We ran DFT (r2SCAN) on Mo2Ru3 [P3m1] (under uniaxial strain of +0.75% in the [0001] direction) and found that its cell volume per atom is 14.5 Å^3/atom.

We ran DFT-PBEsol on ordered Ag2In0.5Ga0.5 [Cmcm] and found that its cell volume per atom is 17.5 Å^3/atom.

We ran PET-MAD-S 1.6 (machine-learned potential) on ordered In0.25Ga0.75Sb0.5As0.5 [P3m1] (under uniaxial strain of +1.2% in the [1-100] direction) and found that its cell volume per atom is 27.4 Å^3/atom.

When LaTiCu2Ni2 [P-3m1] is calculated with DFT (r2SCAN), the cell volume per atom is 16.5 Å^3/atom.

We ran DFT (r2SCAN) on TaMo7 [P4/mmm] (under uniaxial strain of -1.6% in the [110] direction) and found that its cell volume per atom is 15.8 Å^3/atom.

We ran PET-OMAD-S (machine-learned potential) on ordered GaP0.875Sb0.125 [I-42m] (+1.6% (001) biaxial strain) and found that its cell volume per atom is 21.3 Å^3/atom.

We ran PET-OMat-S+D3(BJ) (machine-learned potential) on β-tellurium dioxide (under an applied pressure of 2 GPa) and found that its cell volume per atom is 14.6 Å^3/atom. In the lab, TeO2 (Pbca) at ambient pressure shows a volume of 15.36 Å³/atom (diffraction).

We ran PET-MAD-S 1.6 (machine-learned potential) on PtCu [Pm-3m] and found that its cell volume per atom is 13.5 Å^3/atom.

When Na2CuSnCl6 [R3] is calculated with WC, the cell volume per atom is 23.6 Å^3/atom.

We ran MACE-MPA-0 (machine-learned potential) on Ca4FeNi2C5 [C2/m] (-1.5% (001) biaxial strain) (remark: not the ground state) and found that its cell volume per atom is 15.6 Å^3/atom.

When Ca3Sc4O9 [R3] is calculated with SevenNet-0+D3(BJ) (machine-learned potential), the cell volume per atom is 12.9 Å^3/atom.

When Mn3Ru3Pt2Ni2 [P4mm] is calculated with DFT-PBEsol (remark: not the ground state), the cell volume per atom is 12.8 Å^3/atom.